wurtzite zinc oxide, substitutional fluorine impurity at the oxygen site (F_O), 1 out of 18; PBEsol; unit-cell parameter a 3.246 Å; c lattice constant 5.251 Å; average distance from the impurity site to the 4 nearest atoms 2.171 Å; per-atom volume change ΔV/V0 1.695 %
cubic Zr4C3N (No. 221); PET-OMat-S (machine-learned potential); volume 13 Å3/atom
orthorhombic In4Ga2Al2SbAs7 (No. 38); PBE+D3(BJ); volume 27 Å3/atom
orthorhombic GaAlP2(010) surface (No. 26), d_slab = 6.7 Å; PBEsol; electron affinity (EA) 3.8 eV
orthorhombic titanium monosilicide(010) surface (No. 65), d_slab = 12.5 Å; PW91; density of electronic states g(E) within roughly 0.2 eV on either side of the Fermi level 0.682 states/eV per atom
alpha-quartz SiO2 (P3221), (0001) surface, 7.3 Å film; PBEsol; IP 8.5 eV; vs experiment: SiO2 (amorphous): ionisation energy 9.4 eV
wurtzite aluminum nitride(10-10) surface, d_slab = 5.4 Å; LDA (remark: doubtful: it includes the strain energy of another functional's geometry); surface energy γ 2.3 J m⁻²
chalcopyrite copper aluminum disulfide, substitutional cadmium impurity at the copper site (Cd_Cu), 1 out of 8; PBE (remark: doubtful); net magnetic moment of the simulation cell (spin only) 0.133 μ_B; largest local magnetic moment (spin contribution) 0.011 μ_B
monoclinic Ge3Hf2SiN8 (No. 5); PET-MAD-S 1.6+D3(BJ) (machine-learned potential) (remark: doubtful: the cell and its end members may not have kept one structure); enthalpy of mixing ΔH_mix from the C2 end members Ge3Si3N8 and Ge3Hf3N8 6.920 meV atom⁻¹
cubic NaCd2Ga (No. 216); r2SCAN+D4; volume 21 Å3/atom
monoclinic Ge2Sn3SiN8 (No. 6); PBE (remark: doubtful); harmonic average of the effective mass of holes over crystal directions 3.306 m₀
galena (PbS) (Fm-3m), (001) surface, 18.1 Å film; CHGNet 0.3.0 (machine-learned potential); surface energy γ 0.1 J m⁻²
VCoSi (F-43m); PBE; unit-cell parameter a 5.428 Å
tetragonal Li4PH(001) surface (No. 88), d_slab = 9.0 Å; PBEsol; surface energy γ 0.7 J m⁻²
orthorhombic Mn2HgSn (No. 47), substitutional zinc impurity at the tin site (Zn_Sn), 1 out of 8; PBE; unit-cell parameter a 3.080 Å; lattice parameter b 3.795 Å; c lattice constant 6.079 Å; average distance from the impurity site to the 12 nearest atoms 2.867 Å; per-atom volume change ΔV/V0 -1.515 %
hexagonal TiNbB4 (No. 191), neutral titanium vacancy (V_Ti), supercell size: 24 atoms; r2SCAN; density of electronic states g(E) within roughly 0.4 eV on either side of the Fermi level 0.164 states/eV per atom
rhombohedral YInAlGaO6 (No. 146); LDA (remark: doubtful: it includes the strain energy of another functional's geometry); enthalpy of mixing ΔH_mix from the R3 end members In2AlGaO6 and Y2AlGaO6 19.31 meV atom⁻¹
rhombohedral AlGa3AsP3 (No. 160), neutral antisite gallium on the phosphorus sublattice (Ga_P), supercell size: 32 atoms; r2SCAN (remark: doubtful: the moment doesn't fit the electron count, so bands are partly filled on this k-mesh); net magnetic moment of the simulation cell (spin only) 0.938 μ_B; largest local magnetic moment (spin contribution) 0.134 μ_B
W2Mo3Si3 (Ibam), Bi substituting for Si (next to 4 Mo, 2 Si and 4 W), 16.7% Bi; PBEsol; density of electronic states g(E) within roughly 0.4 eV on either side of the Fermi level 0.645 states/eV per atom
α-germanium telluride(11-20) surface (No. 160), d_slab = 6.2 Å; HSE06@PBE; calculated band gap 0.7 eV; vs experiment: bulk GeTe (R3m): optical gap 0.8 eV (crystalline, approximate absorption edge, probably Burstein-shifted above the true gap)
HgTe (F-43m); Stillinger-Weber (force field); volume 34 Å3/atom; vs experiment: volume 34.01 Å³/atom (diffraction)
trigonal Ga2PSb (No. 156), substitutional sulfur impurity at the antimony site (S_Sb), 1 out of 9; PBE; unit-cell parameter a 4.116 Å; c lattice constant 6.797 Å; average distance from the impurity site to the 4 nearest atoms 2.516 Å; per-atom volume change ΔV/V0 -1.278 %
ZrS2 (Pca21); PBEsol (remark: doubtful); ε(0) 25; vs experiment: ZrS2 (CdI2 type, P-3m1): static permittivity 34.5 (in the basal plane, 298 K, from oscillator fit to reflectance, infrared reflectance)
MgSiO3 (C2/m), (100) surface, 6.3 Å film; HSE06@PBE; calculated band gap 6.6 eV; vs experiment: bulk MgSiO3 (enstatite, Pbca): band gap 8.8 eV (300 K, normal-incidence specular reflectance)
TiP-type hafnium phosphide (No. 194), neutral antisite phosphorus on the hafnium sublattice (P_Hf), supercell size: 32 atoms; LDA; density of electronic states g(E) within roughly 0.4 eV on either side of the Fermi level 0.296 states/eV per atom
monoclinic CsVAs2Te7(100) surface (No. 5), d_slab = 5.3 Å; PBE; electron affinity (EA) 4.4 eV
trigonal Zn2STe (No. 156), neutral antisite tellurium on the zinc sublattice (Te_Zn) (site 6 of 6), 36-atom host supercell, chemical potentials taken from the elemental phases; WC (remark: doubtful: it includes the strain energy of another functional's geometry); E_f 3.2 eV
orthorhombic MgSiN2 (Pna21), (100) surface, 10.6 Å film; PBE0@PBE; electron affinity (EA) 1.9 eV
monoclinic Ga5As4Sb (No. 8), neutral gallium vacancy (V_Ga) (site 3 of 5), 30-atom host supercell, chemical potentials taken from the elemental phases; WC (remark: doubtful: it includes the strain energy of another functional's geometry); E_f 1.1 eV
cadmium sulfide, thin (110)-oriented layer, ~10 Å thick, outermost S replaced by Se; HSE06@PBE; calculated band gap 2.2 eV
tetragonal potassium tetrafluoromanganate(II) (No. 139), (001)-oriented surface, d_slab = 13.1 Å; LDA; magnetic moment per atom 0.7 μ_B/atom
trigonal Mo4Se7Te (No. 156), neutral antisite tellurium on the molybdenum sublattice (Te_Mo) (site 4 of 4), supercell size: 48 atoms; r2SCAN+rVV10 (remark: doubtful); net magnetic moment of the simulation cell (spin only) 0.373 μ_B; largest local magnetic moment (spin contribution) 0.093 μ_B